Compound, Symmetry, Case, experiment, Method, Calculated band gap E_g [eV]
orthorhombic InGa2N3, Cmc21, -, -, r2SCAN+rVV10, 1.4
rhombohedral NaTaN2, R-3m, -, -, G0W0 with spin-orbit coupling, 2.2
monoclinic Mg2HgZn2Se5, C2, -, -, DD-r2SCANH with spin-orbit coupling, 2.6
hexagonal thallium(I) arsenate, P63, -, -, HSE, 3.5
Sc5HfC4, C2/m, -, -, r²SCAN, 0.0
chalcopyrite copper gallium selenide, -, -, "band gap 1.64 eV (chalcopyrite, direct)", an optimally tuned hybrid with spin-orbit coupling, 1.4
monoclinic Mg(BF4)F, C2/c, -, -, HSE, 9.9
triclinic Ag2HgSnTe2Se2, P1, -, -, HSE06+D3, 0.6
cubic Ca7ZnF16, Fm-3m, -, -, PBE0, 8.9
B27-titanium monoboride, -, -, "band gap 0 eV (a metal, no gap)", r2SCAN+rVV10, 0.0
orthorhombic indium oxyhydroxide, Pmn21, -, "optical gap 3.7 eV (at an unstated temperature, by diffuse reflectance, on a powder)", HSE, 3.6
Ba2CaWO6, I4/m, -, "band gap 3.6 eV (powder, diffuse reflectance)", DD-r2SCANH with spin-orbit coupling, 5.3
monoclinic vanadyl arsenate, P21/c, -, -, HSE, 4.0
hexagonal CaIr6Si4, P-6m2, -, -, r²SCAN, 0.0
cubic HgCd3O4, Pm-3m, -, -, r²SCAN, 0.0
α-NaVO3, C2/c, -, "band gap 3.1 eV (powder, 295 K, diffuse reflectance)", GW (G0W0 from r2SCAN), 5.9
triclinic NiW23N48, P1, -, -, r2SCANh, 0.7
Ba3In2O6, I4/mmm, -, "band gap 2.8 eV (tetragonal, powder)", HSE, 2.1
CaCrO3, Pnma, -, -, HSE, 2.1
Ba2In2O5, Ima2, start: r²SCAN, "optical gap 2.94 eV (at an unstated temperature, by diffuse reflectance spectroscopy, on a polycrystal)", GW (G0W0 from r2SCAN), 2.6
orthorhombic AgZn3InS5, C2221, -, -, DD-RSH-CAM with spin-orbit coupling, 2.6
hexagonal NaNbS2, P63/mmc, -, -, HSE06 with spin-orbit coupling, 1.1
monoclinic CdPbSbAs, Cc, -, -, HSE, 0.0
Ca2Cu2HfS5, C2/m, -, -, HSE, 1.8
Rb2MoS4, Pnma, -, -, r2SCANh, 2.4
CaZn11Ti24O60, Imm2, -, -, HSE, 4.7
MgS, F-43m, -, -, HSE, 4.6
monoclinic LaSbS3, P21/c, -, -, DD-r2SCANH with spin-orbit coupling, 2.6
monoclinic Ag2HgSnTeSe3, Cm, start: HSE06, -, GW (G0W0 from HSE06), 0.3
monoclinic MgCd2Te3, Cc, -, -, DD-RSH-CAM with spin-orbit coupling, 2.3
Aurivillius-phase SrBi2Ta2O9, Cmc21, -, band gap 3.94 eV (photoconductivity), HSE, 3.8
Hf5Ge3B, P63/mcm, no spin, -, r²SCAN, 0.0